First-principles data

PBEsol predicts that In6ZrMg (space group P4/mmm) has a volume of 22.5 Å³/atom.
revTPSS gives IrSi2 (space group Fm-3m) a volume of 15.2 Å³/atom.
MACE-MPA-0+D3(BJ) (machine-learned potential) predicts that fergusonite lutetium niobate (+1.6% axial strain in the [100] direction) has a volume of 12.0 Å³/atom.
optB88-vdW gives CdI2-type tin diselenide a volume of 27.4 Å³/atom. In the lab, SnSe2 (P-3m1) shows a volume of 25.64 Å³/atom (diffraction).
HSE06+D3(BJ) gives Pt3SeS5 (space group R3) (remark: doubtful: it relaxed to a cell whose proportions differ from the given one's by over 8%) a volume of 17.3 Å³/atom.
rVV10 gives GaAuTe2 (space group P1) (biaxial ε_∥ = +0.5%, (001) plane) a volume of 30.7 Å³/atom.
LDA gives Sn5Ge4C3 (space group Cm) a volume of 19.6 Å³/atom.
PBEsol gives In2Ru (space group Fddd) a volume of 18.0 Å³/atom.